DFT results

When vanadium oxydifluoride in Imm2 (parallel spins) is calculated with DFT-LDA, the magnetic moment per atom is 0.25 Bohr magnetons per atom. When Pt3Ni3Mg2 in Pmmm is calculated with r2SCAN meta-GGA, the E_form is -0.41 eV/atom. When HfFeAl5 in P4/mmm is calculated with MACE-MPA-0 (machine-learned potential) (remark: without LO-TO splitting), the ω_max(Γ) is 398 cm⁻¹. We ran HSE06 hybrid DFT on YCuSTe in P21/c and found that its conduction-band effective mass is 0.49 mₑ. When Ti3Ta2AlC2 in P3m1 is calculated with HSE06 hybrid DFT (remark: doubtful: it includes the strain energy of another functional's geometry), the E_form is -0.62 eV/atom. We ran BEEF-vdW on La2NiP in Pnma and found that its density of states within about 0.4 eV of the Fermi energy is 0.805 states/eV per atom. We ran HSE06 hybrid DFT on SrCaPd2CuGe3 in P1 ([001] axis strained by +2%, remaining dimensions unchanged) and found that its density of states within about 0.4 eV of the Fermi energy is 0.415 states/eV per atom, its E(ε) − E(0) is 3.132 meV/atom and its σ_uniaxial (tensile > 0) is 2.305 GPa. We ran TASK on BaZrF6 in Fm-3m (-2.25% biaxial strain in the (110) plane) and found that its calculated VBM–CBM gap is 8.89 eV. We ran HSEsol on BaAu4Bi4 in I4/m (in the unit cell of CaAu4Bi4) and found that its calculated VBM–CBM gap is 0.00 eV. When ruthenium tetraphosphide in C2221 is calculated with optB88-vdW, the cell volume per atom is 16.1 Å3/atom. When RuP4 (P-1) is measured, the volume is 15.44 Å³/atom (diffraction). We ran HSE06 hybrid DFT on RbVBr6 in F-43m (in the unit cell of CsVBr6) and found that its calculated VBM–CBM gap is 1.46 eV. We ran r2SCAN meta-GGA on CdMg5SSe5 in P3m1 and found that its G_Hill is 17.43 GPa, its Hill Young's modulus EH is 47.04 GPa, its elastic constant C11 is 77.19 GPa, its elastic constant C12 is 43.42 GPa and its elastic constant C13 is 36.52 GPa. When CdO in Fm-3m is calculated with r2SCAN+rVV10, the photon energy at which the absorption coefficient reaches 10 μm⁻¹ is 2.323 eV, the R(589 nm) is 19.64 %, the optical constant n at 589 nm is 2.525, the absorption index k at 589 nm is 0.378, the optical constant n at 193 nm is 1.960 and the absorption index k at 193 nm is 0.670. Experiment gives it a refractive index of 2.49 (at 670.8 nm, 298 K). When Hf3ZrS8 in R-3m is calculated with GLLB-SC, the conduction-band effective mass is 0.53 mₑ. When ordered FeS0.25Te0.75 in P4mm is calculated with PBEsol+DMFT, the largest screened d-shell local moment in the paramagnetic phase is 1.995 μ_B and the maximum instantaneous local moment of a d shell is 2.470 μ_B. We ran r2SCAN meta-GGA on Ta2NbMo5 in I4/mmm and found that its E_form is -0.16 eV/atom. We ran DFT (PBEsol) on Cr3GaTiSe8 in R3m (spins parallel) and found that its magnetic moment per atom is 0.69 Bohr magnetons per atom. We ran MACE-MPA-0 (machine-learned potential) on Ni3HgAlGa in Pmmm ((001)-plane biaxial strain: -1%) and found that its cell volume per atom is 13.4 Å3/atom. We ran PET-OMAD-S (machine-learned potential) on SrAgGe3 in I4mm and found that its G_Hill is 20.82 GPa, its Hill Young's modulus EH is 56.27 GPa, its elastic constant C11 is 82.04 GPa, its elastic constant C12 is 58.41 GPa, its elastic constant C13 is 48.89 GPa and its elastic constant C33 is 90.94 GPa. We ran r2SCAN meta-GGA on Ca2ZnCuO4 in Cmmm and found that its R(589 nm) is 27.43 %, its optical constant n at 589 nm is 2.102, its absorption index k at 589 nm is 1.401, its optical constant n at 193 nm is 1.837 and its absorption index k at 193 nm is 0.746. We ran MS2 on B2 iron monosilicide (-1% strain applied along the [001] axis) and found that its density of states within about 0.2 eV of the Fermi energy is 0.086 states/eV per atom, its E(ε) − E(0) is 1.351 meV/atom and its σ_uniaxial (tensile > 0) is -4.812 GPa. When In2GaPSb2 in I-4m2 is calculated with MACE-MPA-0 (machine-learned potential) (remark: without LO-TO splitting), the ω_max(Γ) is 283 cm⁻¹. We ran vdW-DF-cx on CuSnSb in F-43m and found that its E_form is 0.12 eV/atom. When Pd3Ni5 in P4/mmm is calculated with DFT (PBEsol), the density of states within about 0.2 eV of the Fermi energy is 1.616 states/eV per atom, the spin polarisation near the Fermi level is -75.21 %, the maximum spin magnetic moment on a single atom is 0.749 μ_B, the magnetocrystalline anisotropy K per atom (K > 0 for an easy axis) is 0.009 meV/atom, the E_MCA/V (easy axis positive) is 0.117 MJ/m³ and the element-resolved orbital moment for the most magnetic element is 0.065 μ_B.